Calculated properties

compound  space group  system  theory  remark  highest-frequency Γ mode without LO–TO splitting [cm-1]  lab value
Mg2AlGa3O8  R-3m  +1.5% shear strain between [11-20] and [1-100]  DFT (r2SCAN)  without LO-TO splitting  718  -
La2RuSe  R-3m  -  DFT-PBEsol  without LO-TO splitting  151  -
TaPt5  Cmmm, No. 65  external pressure of 8 GPa  EAM (force field)  without LO-TO splitting  172  -
MgCd3S3Se  P3m1, No. 156  external pressure of 1 GPa  DFT (r2SCAN)  without LO-TO splitting  328  -
Re4S3Se5  P3m1, No. 156  -  rVV10  without LO-TO splitting  347  -
SrLaCu  Cmcm, No. 63  -  DFT (r2SCAN)  without LO-TO splitting  131  -
AgPS  Pnma, No. 62  -  DFT (LDA)  without LO-TO splitting  503  -
CsBeAs  P63/mmc, No. 194  -  DFT-PBEsol  without LO-TO splitting  524  -
Mg2NiCu3  R-3m, No. 166  -  DFT (r2SCAN)  without LO-TO splitting  321  -
FePdAl2  P4/mmm, No. 123  -  hybrid DFT (HSE06)  without LO-TO splitting  453  -
La2Y2PSbBi2  P2/m, No. 10  -  DFT-PBEsol  without LO-TO splitting  225  -
HgZn3S4  P-43m, No. 215  -  PET-OMAD-S (machine-learned potential)  without LO-TO splitting  313  -
SrZnO2  Pnma, No. 62  external pressure of 8 GPa  DFT-PBEsol  without LO-TO splitting  605  -
Y4Au3Li  P4/mmm, No. 123  (001)-plane biaxial strain: -1.2%  DFT (r2SCAN)  without LO-TO splitting  328  -
MgCd2S2Se  I-4m2, No. 119  -  PET-OMAD-S (machine-learned potential)  without LO-TO splitting  333  -
ZnTe  -  +1.5% uniaxial deformation along [111]  DFT-PBEsol  without LO-TO splitting  180  unstrained ZnTe (zinc blende, F-43m): highest zone-centre phonon = 177 cm⁻¹ (single crystal, 300 K, off-resonance Raman)
K3AgBr3I  Cm, No. 8  -  hybrid DFT (HSE06)  without LO-TO splitting  148  -
ZrW2S2Se4  P-3m1, No. 164  -  rVV10  without LO-TO splitting  319  -
Cd2Ge  Fm-3m, No. 225  -  DFT (r2SCAN)  without LO-TO splitting  120  -
SnSe2O6  P21/c, No. 14  (100)-plane biaxial strain: -1.2%  DFT (r2SCAN)  without LO-TO splitting  893  -
CoAuAg2  R3m, No. 160  -  MACE-MPA-0 (machine-learned potential)  without LO-TO splitting  186  -
Hg3ZnSe2Te2  R3m, No. 160  -  DFT-PBEsol  without LO-TO splitting  181  -
Ag2CdTiTe4  I-42m  -  DFT (r2SCAN)  without LO-TO splitting  273  -
Hf2Sn2SeS  P4mm, No. 99  -  N12  without LO-TO splitting  272  -